First-principles data

crystal  symmetry  case  method  remark  result  observed
AlTaN2O  #9  (0 1 0) facet, d_slab = 12.2 Å  B3LYP  -  ionization potential (IP) 5.96 eV  -
GeSi5N8  #82  In_Si defect (site 2 of 2), on 1 of 10 sublattice sites  PBE  -  net magnetic moment of the simulation cell (spin only) 1 μ_B; maximum atom-resolved spin moment 0.044 μ_B  -
Heusler TiCo2Sn  -  (1 1 0) facet, d_slab = 6.4 Å  PBE  -  mean density of states in a window of roughly ±0.2 eV centred on E_F 0.666 states/eV per atom; spin polarization around the Fermi energy -1.45 %; maximum atom-resolved spin moment 0.321 μ_B  -
In3PAs2  #44  (0 1 0) facet, d_slab = 19.2 Å  optB88-vdW  -  calculated minimum direct energy gap 0.453 eV  bulk In3PAs2 (alloy, F-43m): band gap = 0.7 eV (0 K, transmission edge and photoluminescence)
rhombohedral Bi  #166  (11-20) facet, d_slab = 11.5 Å  LDA  doubtful  mean density of states in a window of roughly ±0.2 eV centred on E_F 0.139 states/eV per atom  -
Cs2TiPS  #10  -  PBE  -  mean density of states in a window of roughly ±0.4 eV centred on E_F 0.644 states/eV per atom; spin polarization around the Fermi energy 42.06 %; maximum atom-resolved spin moment 1.022 μ_B  -
MgZnSe2  P63mc  -  SevenNet-l3i5 (machine-learned potential)  without LO-TO splitting  ω_max(Γ) 307 cm-1  -
cassiterite (SnO2)  -  -  r²SCAN  -  formation energy per atom -1.90 eV/atom  formation enthalpy = -580.7 kJ/mol (tetragonal, 298 K)
HfZr2N3  #139  (0 0 1) facet, d_slab = 20.6 Å  r²SCAN  -  mean density of states in a window of roughly ±0.2 eV centred on E_F 0.330 states/eV per atom  -
WC-type NbN  #187  (11-20) facet, d_slab = 7.3 Å  PBEsol  -  vacuum work function 4.14 eV  NbN (phase not stated): work function = 3.92 eV
stolzite (PbWO4)  -  (0 0 1) facet, d_slab = 11.6 Å  HSE06@PBE  doubtful: the step to a band edge, which was taken from another method's bands, may not hold here  calculated energy band gap 3.96 eV  bulk PbWO4 (I41/a): optical gap = 4.3 eV (exciton peak from polarized reflectivity)
metacinnabar (HgS)  -  (1 1 0) facet, d_slab = 16.7 Å  r²SCAN  -  mean nearest-neighbour distance 2.503 Å; vertical distance between the film's topmost and bottommost nuclei 15.00 Å; minimum atomic pair distance r_min 2.494 Å  -
MnP-type CrP  Pnma  -  PBE  doubtful: it includes the strain energy of another functional's geometry  formation energy per atom -0.55 eV/atom  formation enthalpy = -124 kJ/mol, or -0.643 eV per atom (give or take 0.044, at 298 K, by chemical transport)
Hf3ZrCN  #38  -  PBE  doubtful: it includes the strain energy of another functional's geometry  formation energy per atom -1.02 eV/atom  -
Nb6AlAu  #200  -  PET-MAD-S 1.6 (machine-learned potential)  -  formation energy per atom -0.19 eV/atom  -
TiHfCN  #123  (1 1 0) facet, d_slab = 4.4 Å  PBE  -  surface energy σ 1.60 J/m2  -